{"compound": "N4 S5", "space_group": "No. 4", "method": "r2SCAN+D3(BJ)", "lowest zone-center optical phonon frequency (negative if imaginary) [cm^-1]": 44.31}
{"compound": "W₃Cr intermetallic", "space_group": "No. 225", "method": "revTPSS", "near-Fermi-level density of states (DOS, window half-width ≈ 0.2 eV) [states/eV per atom]": 0.515}
{"compound": "alpha-Ta", "system": "(111) biaxial strain, ε = -1%", "method": "LDA", "average volume per atom [Å³/atom]": 17.0, "observed": "unstrained Ta (Im-3m): volume 18.01 Å³/atom (diffraction)"}
{"compound": "Sc₂PdAl₃ intermetallic", "space_group": "No. 166", "method": "r2SCAN", "near-Fermi-level density of states (DOS, window half-width ≈ 0.2 eV) [states/eV per atom]": 0.660}
{"compound": "Ti₂PtAl₃ intermetallic", "space_group": "No. 166", "method": "LDA", "near-Fermi-level density of states (DOS, window half-width ≈ 0.2 eV) [states/eV per atom]": 0.980}
{"compound": "Ta₃Al₅ intermetallic", "space_group": "No. 42", "method": "OFR2", "average volume per atom [Å³/atom]": 16.4}
{"compound": "LaOs₂Al₂B (lanthanum osmium aluminum boride)", "space_group": "No. 123", "method": "MACE-MPA-0 (machine-learned potential)", "bulk modulus B0 [GPa]": 156}
{"compound": "Co₂Pt₂IrAl intermetallic", "space_group": "No. 99", "system": "at the lattice parameters of Co₂Pt₂NiAl", "method": "r2SCAN", "near-Fermi-level density of states (DOS, window half-width ≈ 0.2 eV) [states/eV per atom]": 0.773, "spin polarization around the Fermi energy [%]": -42.75, "largest local magnetic moment (spin contribution) [μ_B]": 2.118}
{"compound": "MgTiCuZn intermetallic", "space_group": "No. 216", "system": "at p = 5 GPa", "method": "HSE06", "calculated band gap [eV]": 0.00}
{"compound": "BaAuP (barium gold phosphide)", "space_group": "No. 194", "method": "HSE06", "formation enthalpy [eV/atom]": -0.98}
{"compound": "Zr3CN2", "space_group": "P-3m1", "method": "PBEsol", "near-Fermi-level density of states (DOS, window half-width ≈ 0.2 eV) [states/eV per atom]": 0.303, "shear modulus (VRH average) [GPa]": 169.2, "isotropic Young's modulus in the Voigt–Reuss–Hill (VRH) scheme [GPa]": 416.0, "elastic stiffness constant C11 [GPa]": 475.0, "elastic stiffness constant C12 [GPa]": 137.5, "elastic stiffness constant C13 [GPa]": 159.8}
{"compound": "In2 S2 Sc1 Te2", "space_group": "No. 8", "method": "PBEsol", "remark": "without LO-TO splitting", "maximum zone-center phonon frequency (no LO-TO splitting) [cm^-1]": 265}
{"compound": "BaMgAg intermetallic", "space_group": "No. 129", "method": "r2SCAN+rVV10", "calculated band gap [eV]": 0.00}
{"compound": "LiVF6", "space_group": "C2/m", "system": "-1.2% uniaxial strain along [001]", "method": "r2SCAN", "lattice constant a [Å]": 8.917, "cell length b [Å]": 5.368, "lattice parameter c [Å]": 5.098, "ρ_calc [g/cm^3]": 2.849, "mean nearest-neighbor separation [Å]": 1.806, "minimum first-shell distance around V [Å]": 1.779}
{"compound": "Bi1 O4 P1", "space_group": "No. 63", "system": "at p = 6 GPa", "method": "PBEsol", "remark": "without LO-TO splitting", "maximum zone-center phonon frequency (no LO-TO splitting) [cm^-1]": 1060, "observed": "Bi1 O4 P1 (P21/c) at ambient pressure: highest zone-centre phonon 1076 cm⁻¹ (FTIR of powder)"}
{"compound": "Hg7Se6Te", "space_group": "R3m", "system": "at 2 GPa", "method": "SevenNet-0+D3(BJ) (machine-learned potential)", "remark": "without LO-TO splitting", "maximum zone-center phonon frequency (no LO-TO splitting) [cm^-1]": 184}